NaLiNb2O6 (R3), neutral Li interstitial, 40-atom cell | DFT (PBE) | largest shift of a host atom: 0.398 Å
B3 aluminium phosphide (110), 9.7 Å slab | HSE06 hybrid DFT | ionization potential: 6.26 eV
defect stannite zinc indium selenide (I$\bar{4}$2m, tetragonal) | DFT (PBE) (remark: doubtful: it includes the strain energy of another functional's geometry) | formation energy: -0.60 eV per atom
Fe3CoPdNi (Cm), (010) surface, 3.6 Å film | r2SCAN meta-GGA | work function: 4.55 eV
chalcopyrite TlCuSe$_{2}$ | CHGNet 0.3.0 (machine-learned potential) | volume: 26.3 Å³ per atom [lab value: volume 24.81 Å³/atom (diffraction)]
RbCdF3 (Pm-3m) | DFT (PBE) | volume: 18.3 Å³ per atom
ferroelectric lithium tantalate (11$\bar{2}$0), 10.3 Å slab | DFT (PBEsol) | ionization potential: 6.79 eV
zinc-blende GaAs (F-43m), Pb substituting for Ga, 1 in 16 | DFT (PBE) (remark: doubtful) | substitution energy: 1.59 eV
InMo$_{6}$Se$_{8}$ Chevrel phase, Br substituting for Se (3-fold site), site fraction 1/16 | DFT (PBEsol) | substitution energy: -0.22 eV
InAlO3 (R32), N substituting for O (next to 2 Al and 2 In), 4.17% N | DFT (PBEsol) | net spin moment of the cell: 0.999 μB
AsBr3Ca3 (Pm-3m) | DFT-LDA | formation energy: -2.03 eV per atom
Bi2SSeTe (R3m, rhombohedral), ultrathin sheet, 2-layer-thick film | HSE06@PBE | computed smallest direct gap: 0.850 eV
TaS2, sheet | DFT (PBE) | work function: 5.90 eV
carbon (R$\bar{3}$m, rhombohedral), substitutional P impurity, doped with 1.85% phosphorus and biaxially strained by +0.5% in the (111) plane | GFN1-xTB (tight binding) | computed widest gap near the Fermi level: 5.256 eV | computed gap between filled and empty levels: 0.000 eV [lab value: undoped C (diamond II, Fd-3m): band gap 5.47 eV]
ordered In$_{0.5}$Al$_{0.5}$P$_{0.75}$Sb$_{0.25}$ (Pm, monoclinic), As substituting for P (site 2 of 3), site fraction 1/12 | DFT (PBE) (remark: doubtful: it includes the strain energy of another functional's geometry) | substitution energy: 0.05 eV
alpha-vanadium(V) oxide (010) (Pmmn, orthorhombic), 11.6 Å slab | PBE+U (remark: doubtful: it includes the strain energy of another functional's geometry) | surface energy: 0.49 J/m²